First-principles data

When the (101) face of BaGe3Pd [I4mm, no. 107] is calculated with r2SCAN meta-GGA, the E_surf is 0.85 J/m^2.
We ran the study of doping limits (r²SCAN, against HSE06's band edges) on Br2Ca3Ge [Immm, no. 71] and found that its n-type doping limit below the CBM is -0.29 eV, its p-type Fermi-level pinning energy above the valence-band maximum is -0.36 eV and its higher of the two doping limits, each measured into the gap from its band edge is -0.29 eV.
We ran r2SCAN meta-GGA on the (301) face of Ca2Ge2Sn [P4/mbm, no. 127] and found that its work function Φ is 3.50 eV.
We ran r2SCAN meta-GGA on GeO3Sr [P-1, no. 2] and found that its elastic shear modulus is 27 GPa and its Young's modulus E is 71 GPa.
When SrBPO5 [P3121] is calculated with HSE06 hybrid DFT, the theoretical Eg^dir is 7.46 eV and the bandgap calculated with spin–orbit coupling (SOC) is 7.46 eV.
When FeMnO6Y2 [P21/c, no. 14] is calculated with r²SCAN+U, the E_form is -2.94 eV per atom.
We ran r2SCAN meta-GGA on Ge5La3 [Fdd2, no. 43] and found that its average volume per atom is 25.1 Å³/atom.
When AgInSeTe [I212121, no. 24] is calculated with HSE06+D3, the average volume per atom is 29.5 Å³/atom.
We ran r2SCAN meta-GGA on NiPdTe [Pnma, no. 62] (remark: with spin-orbit coupling) and found that its energy relative to the most stable decomposition products is 31 meV/atom.
We ran r²SCAN+rVV10 on the (211) face of ordered Mg0.25Zn0.75Te [P-43m, no. 215] and found that its E_surf is 0.60 J/m^2.
When ordered MgSnSb0.0625P1.9375 [C2, no. 5] is calculated with r²SCANh, the average volume per atom is 25.1 Å³/atom.
We ran a hybrid's calculation of manganese's light (HSE06 ΔSCF on r²SCAN+U's structure, scaled to measurement) on BeO2Zn [Pna21, no. 33] and found that its photon energy of Mn(II) emission is 2.236 eV.
When HgCdS2 [I-42d] is calculated with r²SCAN+rVV10, the elastic shear modulus is 15 GPa and the Young's modulus E is 41 GPa.
When Cr7MoO32Sr8 [P1, no. 1] is calculated with r2SCAN meta-GGA, the elastic shear modulus is 28 GPa and the Young's modulus E is 73 GPa.
We ran r2SCAN meta-GGA on the (10-10) surface of Th5CSb3 [P63/mcm] and found that its work function Φ is 3.64 eV.
When Al5Rh4Ta [P4/mmm, no. 123] is calculated with r2SCAN meta-GGA, the net magnetic moment μ is 0.00 μB/atom.
We ran HSE06 hybrid DFT on BaO17Si5Y4 [P21/m, no. 11] and found that its theoretical Eg^dir is 6.66 eV.
When Al3Ru4Ti [I4/mmm, no. 139] is calculated with r2SCAN meta-GGA, the elastic shear modulus is 114 GPa and the Young's modulus E is 291 GPa.
We ran r²SCAN+rVV10 on AgCu2SbSe4 [I-42m, no. 121] and found that its net magnetic moment μ is 0.00 μB/atom.
We ran r2SCAN meta-GGA on FInMg2 [P63/mmc, no. 194] (no spin) and found that its average volume per atom is 18.1 Å³/atom.
We ran the Wannier-Mott model (on r²SCAN's masses and permittivity) on BeSe4Zn3 [I-42m, no. 121] (remark: by the Wannier-Mott model) and found that its theoretical binding energy of the exciton associated with the optical gap is 0.04 eV.
We ran r2SCAN meta-GGA on LaPd6Sb4 [P-6m2] and found that its ρ is 9.62 g cm⁻³, its energy relative to the most stable decomposition products is 49 meV/atom, its E_coh is 4.15 eV per atom and its electronic DOS g(EF) is 0.35 per eV per atom.
When monoclinic InO4V [C2/m, no. 12] is calculated with HSE06 hybrid DFT (remark: without LO-TO splitting), the highest-frequency Γ mode without LO–TO splitting is 1005 cm-1. Experiment gives InO4V (Cmcm) a highest zone-centre phonon of 918 cm⁻¹ (Raman).
When AlPdTh [P-62m, no. 189] is calculated with r2SCAN meta-GGA, the net magnetic moment μ is 0.00 μB/atom.
When TlBa7W8O32 [I-4] is calculated with B3LYP (remark: the magnetic order is undecided), the net magnetic moment μ is 0.02 μB/atom.
When BaCo2Ge2 [I4/mmm, no. 139] is calculated with r2SCAN meta-GGA, the ρ is 6.58 g cm⁻³, the energy relative to the most stable decomposition products is 51 meV/atom, the E_coh is 4.16 eV per atom and the electronic DOS g(EF) is 0.29 per eV per atom.
We ran r2SCAN meta-GGA on MnPt2Si [Pnma, no. 62] and found that its K0 is 174 GPa.
When InS3Y [P212121, no. 19] is calculated with r2SCAN meta-GGA, the average volume per atom is 22.1 Å³/atom.
We ran r2SCAN meta-GGA on ordered ZnTe0.75S0.25 [P-43m, no. 215] and found that its K0 is 55 GPa.
We ran r²SCAN+rVV10 on AlCNb2 MAX phase and found that its K0 is 189 GPa. Experimentally, AlCNb2 (P63/mmc) has a bulk modulus of 208 GPa (anvil cell compression).
We ran r²SCAN+rVV10 on AlGeO3 [P-31m, no. 162] and found that its K0 is 149 GPa.
When AlAsO3 [R-3] is calculated with HSE06 hybrid DFT, the E_form is -2.19 eV per atom.